Simulation summary

| Compound | Symmetry | System | Theory | Remark | Result | observed |
|---|---|---|---|---|---|---|
| ZnCdSe2 | P3m1 | +2.4% biaxial strain in the (0001) plane | PBE | - | mean electron mass 0.07 electron masses | - |
| Sr2HfTiO6 | P4/mmm | - | SevenNet-0 (machine-learned potential) | - | volume 13.3 Å³ per atom | - |
| AlGa3B4N4P4 | P-6m2 | - | PET-OMAD-S+D3(BJ) (machine-learned potential) | - | lowest optical phonon at the zone centre (negative if imaginary) 70.39 cm⁻¹ | - |
| BaAl2SnO6 | R32 | - | rigid-ion Morse (force field) | - | lowest optical phonon at the zone centre (negative if imaginary) -174.3 cm⁻¹ | - |
| Al2NP | R3m | - | PET-OMAD-S (machine-learned potential) | - | energy of formation -0.69 eV per atom | - |
| rock salt vanadium mononitride | Fm-3m | - | WC | - | Poisson's ratio (Hill average) 0.284; longitudinal speed of sound in a polycrystal 9.495 km/s; transverse speed of sound in a polycrystal 5.212 km/s; elastic Debye temperature 845.0 K | Debye temperature 420 K (B1, calorimetric, computed per mole of metal atoms only, low-temperature specific heat); VN (Fm-3m): Poisson's ratio 0.256 (film, VRH average of measured elastic constants) |
| BaPd2PAs | P4mm | +1.5% shear strain between [001] and [100] | PBEsol | - | density of states within about 0.2 eV of the Fermi level 0.395 states/eV per atom; energy relative to the unstrained cell 0.378 meV/atom; shear stress 0.419 GPa | - |
| Ge3C | P3m1 | +2.25% shear strain between [11-20] and [1-100] | GFN1-xTB (tight binding) | - | density of states within about 0.2 eV of the Fermi level 0.109 states/eV per atom; energy relative to the unstrained cell 0.918 meV/atom; shear stress 0.682 GPa | - |
| SrInSi2 | P4/mmm | at 0.5 GPa | r2SCAN | - | density of states within about 0.2 eV of the Fermi level 0.404 states/eV per atom | - |
| Tl5Sb4Bi | I-4m2 | - | PET-OMAD-S (machine-learned potential) | - | lowest optical phonon at the zone centre (negative if imaginary) 20.91 cm⁻¹ | - |
| CdHgZn2Te4 | Cm | +2% uniaxial strain along [010] | HSE06@PBE | - | calculated smallest direct gap 1.002 eV | - |
| delta-NbNi3 | - | +1.5% biaxial strain in the (001) plane | PBEsol | - | lattice constant a 4.257 Å; lattice constant b 5.118 Å; lattice constant c 4.435 Å; density 9.245 g/cm³; mean distance to the nearest neighbour 2.494 Å; shortest distance from Ni to its first shell of neighbours 2.482 Å | NbNi3 (Pmmn): a = 4.26, b = 5.116, c = 4.565 Å (diffraction, on the paper's own axes) |
| TiSiC2 | P3m1 | P3m1 order with 12% unlike pairs | PBEsol | - | energy of formation -0.16 eV per atom | - |
| fergusonite YNbO4 | C2/c | +1.5% uniaxial strain along [001] | PBEsol | - | lowest optical phonon at the zone centre (negative if imaginary) 128.9 cm⁻¹; mean electronic relative permittivity 4.909; long-wavelength refractive index (mean over directions) 2.216 | - |
| MgBi2TiO6 | R-3 | +1.5% biaxial strain in the (0001) plane | WC | - | calculated band gap 2.50 eV | - |
| Mg4SSe3 | R3m | - | MACE-MPA-0 (machine-learned potential) | - | energy of formation -1.29 eV per atom | - |
| ZrPtS2Se2 | - | 2D form, +3.2% biaxial strain in its plane | HSE06@PBE | - | calculated band gap 1.39 eV | - |
| Mg2GeO2Te2 | Cm | - | MACE-MPA-0 (machine-learned potential) | - | energy of formation -1.30 eV per atom | - |
| SnSi2O6 | C2 | - | PBE | - | lattice constant a 9.363 Å; lattice constant b 4.964 Å; lattice constant c 5.766 Å; density 3.357 g/cm³; mean distance to the nearest neighbour 1.669 Å; β of the conventional cell 90.74 ° | - |
| HgMnSSe | R3m | - | PBEsol | - | density 7.558 g/cm³; mean distance to the nearest neighbour 2.567 Å; lattice constant a 3.268 Å; lattice constant c 26.12 Å; mean distance from the Hg site to its 6 nearest neighbours 3.268 Å | - |
| TiPt2S2Se4 | - | 2D form | SCAN | doubtful | ionization potential 5.82 eV | - |
| FeCo2C | Pnma | - | PBE | - | largest spin moment on one atom 2.120 μB | - |
| WRuS4 | P21/c | at 5 GPa | PBE | - | volume 15.7 Å³ per atom | - |
| β-Si3N4 | P63/m | - | PET-OMat-S+D3(BJ) (machine-learned potential) | - | volume 10.4 Å³ per atom | volume 10.42 Å³/atom (diffraction) |
| SrPbPI | Pmm2 | on the lattice of SrPbAsI | HSE06@PBE | - | calculated band gap 0.59 eV | - |
| Cd2SSe | P4/nmm | - | SevenNet-l3i5 (machine-learned potential) | - | volume 22.4 Å³ per atom | - |
| Sr2ZrTiO6 | P4/mmm | - | PBEsol+U | - | volume 13.1 Å³ per atom | - |
| Rh2Sb | Fm-3m | - | vdW-DF-cx | - | volume 18.3 Å³ per atom | Rh2Sb (Pnma): volume 15.89 Å³/atom (diffraction) |
| NbPtSSe3 | P3m1 | - | RPBE | doubtful: it includes the strain energy of another functional's geometry | energy of formation -0.48 eV per atom | - |
| NiNbS4 | P-6m2 | +1.2% biaxial strain in the (0001) plane | r2SCAN+rVV10 | - | density of states within about 0.2 eV of the Fermi level 0.510 states/eV per atom; energy relative to the unstrained cell 3.549 meV/atom; mean in-plane stress, positive in tension 2.649 GPa | - |
| Mo2GaC | P63/mmc | on the lattice of Nb2GaC | PBE | - | density of states within about 0.2 eV of the Fermi level 0.672 states/eV per atom | - |
| Zn3SSeTe | P3m1 | - | PBE | - | mean electron mass 0.09 electron masses | - |